Computed values

SmIrPt [Imma, No. 74] was studied in HSE, where its magnetic moment per atom equals 1.7 μB/atom.

CuSiO3 [Pmma, No. 51] (-3% uniaxial deformation along [010]) was studied in r²SCAN+D3(BJ) (remark: not the ground state), where its magnetic moment per atom equals 0.2 μB/atom.

Within GGA-PBEsol, TiAlO3 [R-3, No. 148] is found to have a magnetic moment per atom of 0.2 μB/atom.

Within LDA, MnSeF [P3m1, No. 156] ([11-20]–[1-100] shear strain: +2.25%) is found to have a magnetic moment per atom of 1.3 μB/atom.

Within r²SCAN+D3(BJ), CuC2N2O2 [P-1, No. 2] (remark: not the ground state) is found to have a magnetic moment per atom of 0.1 μB/atom.

Within optB88-vdW, Co2Pt3Cu [P4/mmm, No. 123] is found to have a magnetic moment per atom of 0.8 μB/atom.

MnGa [P213] (at 10 GPa) was studied in LDA, where its magnetic moment per atom equals 1.0 μB/atom.

ZrCr2 [Fd-3m] (on the lattice of TaCr2) was studied in r²SCAN, where its magnetic moment per atom equals 0.0 μB/atom.

MgFePt2 [P4/mmm, No. 123] (+0.5% biaxial strain parallel to (001)) was studied in revTPSS, where its magnetic moment per atom equals 0.9 μB/atom.

Y2Mn2CoRuGe4 [C222, No. 21] was studied in GGA-PBEsol, where its magnetic moment per atom equals 0.5 μB/atom.

Within v2-sregTM, Heusler MnFe2Si ([110]–[001] shear strain: +2.4%) is found to have a magnetic moment per atom of 0.8 μB/atom. Measurements on unstrained MnFe2Si (Fm-3m) find a saturation moment per atom of 0.65 μB (magnetization).

RuCo2Ni2 [R-3m] (-0.8% biaxial strain in the (0001) plane) was studied in HISS, where its magnetic moment per atom equals 1.4 μB/atom.

MnZrF6 [R-3, No. 148] (keeping the MnVF6 lattice) was studied in GGA-PBEsol, where its magnetic moment per atom equals 0.6 μB/atom.

TaNbMoNi [F-43m, No. 216] (keeping the TaNbMoRh lattice) was studied in PBEsol+SOC, where its magnetic moment per atom equals 0.0 μB/atom.

Within r²SCAN+rVV10, CsRb2MnO4 [I-4, No. 82] (keeping the CsRb2ReO4 lattice) is found to have a magnetic moment per atom of 0.2 μB/atom.

Within r²SCAN+SOC, Sr2FeAuO6 [R-3, No. 148] (remark: not the ground state) is found to have a magnetic moment per atom of 0.4 μB/atom.

Within AM05, MgPt2Ni [Cmmm] (+2.25% shear strain between [010] and [100]) is found to have a magnetic moment per atom of 0.0 μB/atom.

Within LDA, CaZrCo2 [P4/mmm] is found to have a magnetic moment per atom of 0.0 μB/atom.

Within r²SCAN, LaCo2Al2B [P4/mmm, No. 123] is found to have a magnetic moment per atom of 0.3 μB/atom.

Sn2NiF6 [P-3] was studied in r²SCAN+rVV10, where its magnetic moment per atom equals 0.2 μB/atom.

Within GGA-PBEsol, Co3Si [Pm-3m, No. 221] (-0.75% biaxial strain parallel to (111)) is found to have a magnetic moment per atom of 0.3 μB/atom.

IrNi5 [Cmmm, No. 65] was studied in BEEF-vdW, where its magnetic moment per atom equals 0.6 μB/atom.

Within r²SCAN-L, pyrochlore Lu2V2O7 (at 12 GPa) is found to have a magnetic moment per atom of 0.2 μB/atom. In the lab, Lu2V2O7 (pyrochlore, Fd-3m) at ambient pressure shows a saturation moment per atom of 0.169 μB (4.2 K).

Within HSE03, FeCo2Ga [Fm-3m] is found to have a magnetic moment per atom of 1.5 μB/atom. When it is measured, the saturation moment per atom is 1.26 μB.

Within GGA-PBEsol, V3S2Se3Te [Cm, No. 8] is found to have a magnetic moment per atom of 0.3 μB/atom.

Within HSE, LiMn3S4F2 [P-3m1, No. 164] (+2% uniaxial deformation along [11-20]) is found to have a magnetic moment per atom of 1.2 μB/atom.

Ba2MnZn2As2O2 [I4/mmm, No. 139] (-1% biaxial strain parallel to (001)) was studied in TM, where its magnetic moment per atom equals 0.5 μB/atom.

VCu3 [Pm-3m] was studied in optB88-vdW, where its magnetic moment per atom equals 0.8 μB/atom.

Within BEEF-vdW, VZr2Se3S3 [P1, No. 1] is found to have a magnetic moment per atom of 0.1 μB/atom.

Within GGA-PBEsol, hexagonal FeGe is found to have a magnetic moment per atom of 0.6 μB/atom. Measurements on FeGe (B20, P213) find a saturation moment per atom of 0.5 μB (bulk, field-saturated helimagnet).

Within HSE, CoNi3 [R-3m] (+2.4% biaxial strain in the (0001) plane) is found to have a magnetic moment per atom of 1.2 μB/atom. In experiments on unstrained Co0.25Ni0.75 (alloy, fcc, Fm-3m), the saturation moment per atom is 0.876 μB (298 K).

TlCoCl3 [P63/mmc, No. 194] ((10-10)-plane biaxial strain: -2.4%, cell clamped out of plane) was studied in HSE, where its magnetic moment per atom equals 0.6 μB/atom.